1. indium tin telluride InSn2Te [#164]: r²SCAN+rVV10 volume 35.8 Å³/atom
2. Mo4CH2 [#55]: r2SCAN volume 10.3 Å³/atom
3. SnSF2 [P3121]: r²SCAN+rVV10 volume 16.9 Å³/atom
4. titanium technetium oxide Ti3Tc2O10 [#109]: r²SCAN+U volume 10.7 Å³/atom
5. MnRhZrO5 [P21/c]: r²SCAN+U volume 11.0 Å³/atom
6. TiO(CO3) [#74]: r²SCAN+rVV10 volume 11.8 Å³/atom
7. strontium indium nitride Sr2In3N2 [#11]: r2SCAN volume 21.1 Å³/atom
8. GeSb2O7 [C2221]: r²SCAN+rVV10 volume 10.7 Å³/atom
9. manganese iron oxide MnFeO2 [#12]: r²SCAN+U volume 10.6 Å³/atom
10. intermetallic BaMgPb [#129]: r2SCAN volume 34.1 Å³/atom
11. palladium tin sulfide Pd2SnS12 [#2]: r²SCAN+rVV10 volume 23.1 Å³/atom
12. tungsten selenide WSe3 [#4], NM calculation: r²SCAN+rVV10 volume 23.4 Å³/atom
13. ScMnAl8 [Amm2]: r2SCAN volume 16.1 Å³/atom
14. manganese aluminum fluoride Mn4AlF15 [#15]: r²SCAN+U volume 12.2 Å³/atom
15. RuSiO6 [#14]: r²SCAN+rVV10 volume 15.1 Å³/atom
16. VMo2O5 [Cc]: r²SCAN+U volume 11.6 Å³/atom
17. SrTiO2(TeO3) [#14]: r2SCAN volume 15.9 Å³/atom
18. gallium hafnium oxide Ga2HfO5 [#15]: r2SCAN volume 10.7 Å³/atom
19. titanium germanide TiGe [#62]: PBEsol volume 15.6 Å³/atom
20. titanium tungsten nitride TiWN2 [#187]: r2SCAN volume 9.9 Å³/atom
21. YNiHfN3 [C2]: r2SCAN volume 11.7 Å³/atom
22. Bi2Ge3Te6 [#160]: optB86b-vdW volume 30.5 Å³/atom; vs experiment: volume = 28.37 Å³/atom (diffraction)
23. BiRuO5 [P1]: r²SCAN+rVV10 volume 12.4 Å³/atom
24. rubidium osmium oxide RbOsO4 [#141]: r2SCAN volume 19.5 Å³/atom